Computed values

DD-r2SCANH run on AsOF in P21/c, #14, P substitutional on As, on 1 of 8 sublattice sites finished: computed max. energy gap near E_F = 6.894 eV, computed HOMO-LUMO energy gap ΔE_HL = 6.894 eV
DFT (r2SCAN) run on Pb2Sn3HgS6 in P1, neutral Hg-on-Pb antisite (site 2 of 2), 36-atom cell finished: computed max. energy gap near E_F = 0.529 eV, computed HOMO-LUMO energy gap ΔE_HL = 0.529 eV
hybrid DFT (HSE06) run on Ge3Zr2TiO9 in P3, #143, Sn substitutional on Ge (site 2 of 3), on 1 of 9 sublattice sites finished: computed max. energy gap near E_F = 3.680 eV, computed HOMO-LUMO energy gap ΔE_HL = 3.680 eV
DFT (r2SCAN) run on CdZn5SeTe5 in Cm finished: computed max. energy gap near E_F = 1.304 eV, computed HOMO-LUMO energy gap ΔE_HL = 1.304 eV
HSE12s run on LiLuS2 in R-3m, #166, P substitutional on S, on 1 of 14 sublattice sites finished: computed max. energy gap near E_F = 1.382 eV, computed HOMO-LUMO energy gap ΔE_HL = 0.902 eV, net μ_spin per cell = 1 μ_B, maximum atom-resolved spin moment = 0.542 μ_B
mTASK run on La3Au3Bi4 in I-43d, #220, Ge substitutional on Bi, on 1 of 16 sublattice sites finished: computed max. energy gap near E_F = 0.608 eV, computed HOMO-LUMO energy gap ΔE_HL = 0.000 eV
hybrid DFT (HSE06) run on CdZn7S6Te2 in Cm, #8, neutral S vacancy defect (site 4 of 4), supercell of 32 atoms finished: computed max. energy gap near E_F = 2.106 eV, computed HOMO-LUMO energy gap ΔE_HL = 2.106 eV
hybrid DFT (HSE06) run on rock-salt ZnO in Fm-3m, N substituting for O, 25% N (remark: doubtful: the cells may be in different spin or electronic states, so their differences needn't come from the stated change) finished: computed max. energy gap near E_F = 1.065 eV; vs experiment: undoped ZnO (phase not stated): band gap 3.37 eV (direct, bulk, approximate)
hybrid DFT (HSE06) run on CsLiCdO2 in C2/m, #12, neutral interstitial H atom, supercell of 30 atoms finished: computed max. energy gap near E_F = 2.569 eV, computed HOMO-LUMO energy gap ΔE_HL = 0.000 eV
revM11 run on Rb2ZnGe in Cmcm, neutral Zn-on-Ge antisite, 32-atom cell (remark: doubtful) finished: computed max. energy gap near E_F = 4.366 eV, computed HOMO-LUMO energy gap ΔE_HL = 4.366 eV
DD-r2SCANH run on Sn2ZnO3 in Pmmn, #59 finished: computed max. energy gap near E_F = 1.835 eV, computed HOMO-LUMO energy gap ΔE_HL = 1.835 eV
DFT (LDA) run on CdZn4Se2Te3 in Cm, Sb substituting for Te (site 1 of 3), 5.56% Sb finished: computed max. energy gap near E_F = 0.529 eV, computed HOMO-LUMO energy gap ΔE_HL = 0.000 eV
hybrid DFT (HSE06) run on Pb2Bi2S3Po2 in P-3m1 finished: computed max. energy gap near E_F = 0.619 eV, computed HOMO-LUMO energy gap ΔE_HL = 0.619 eV
HSE06+D3(BJ) run on HfZr3S4Se4 in P3, #143, P substitutional on S (next to 1 Hf and 2 Zr), on 1 of 12 sublattice sites finished: computed max. energy gap near E_F = 1.133 eV, computed HOMO-LUMO energy gap ΔE_HL = 0.000 eV
HSE06+D3(BJ) run on Zr2Sn3S3Se7 in P1, #1, neutral Sn vacancy defect (site 1 of 3), supercell of 30 atoms finished: computed max. energy gap near E_F = 0.748 eV, computed HOMO-LUMO energy gap ΔE_HL = 0.000 eV
hybrid DFT (HSE06) run on Al5NAs4 in Cm, #8 finished: computed max. energy gap near E_F = 1.321 eV, computed HOMO-LUMO energy gap ΔE_HL = 1.321 eV
HSE12 run on AgIn2PSe2 in I-4m2 finished: computed max. energy gap near E_F = 1.173 eV, computed HOMO-LUMO energy gap ΔE_HL = 1.173 eV
optB86b-vdW run on Sn5S6Se4 in Cm finished: computed max. energy gap near E_F = 0.877 eV, computed HOMO-LUMO energy gap ΔE_HL = 0.877 eV; vs experiment: SnS1.2Se0.8 (alloy, P-3m1): optical gap 1.71 eV (300 K, piezoreflectance)
hybrid DFT (HSE06) run on RbEuAsS3 in P21/c, #14, neutral interstitial H atom, supercell of 24 atoms finished: computed max. energy gap near E_F = 1.653 eV, computed HOMO-LUMO energy gap ΔE_HL = 0.197 eV, net μ_spin per cell = 27 μ_B, maximum atom-resolved spin moment = 6.869 μ_B; vs experiment: undoped RbEuAsS3 (P21/c): band gap 2.0 eV
PBEsol+SOC run on double perovskite strontium aluminum tantalate, Se substitutional on O, on 1 of 24 sublattice sites finished: computed max. energy gap near E_F = 2.865 eV, computed HOMO-LUMO energy gap ΔE_HL = 2.865 eV
r2SCAN+D3(BJ) run on Ga2TeS in Cm, #8, neutral Te on the S site (site 3 of 3), supercell of 36 atoms finished: computed max. energy gap near E_F = 1.384 eV, computed HOMO-LUMO energy gap ΔE_HL = 1.384 eV
hybrid DFT (HSE06) run on Sc2GaAl2N5 in R-3m, #166, Ge substitutional on Ga, on 1 of 4 sublattice sites finished: computed max. energy gap near E_F = 2.163 eV, computed HOMO-LUMO energy gap ΔE_HL = 0.000 eV
DFT (r2SCAN) run on TlGaF6 in R-3, Zn substituting for Ga, 1 in 4 finished: computed max. energy gap near E_F = 2.999 eV, computed HOMO-LUMO energy gap ΔE_HL = 0.000 eV
OFR2 run on Zn4STe3 in P3m1, #156 finished: computed max. energy gap near E_F = 0.617 eV, computed HOMO-LUMO energy gap ΔE_HL = 0.617 eV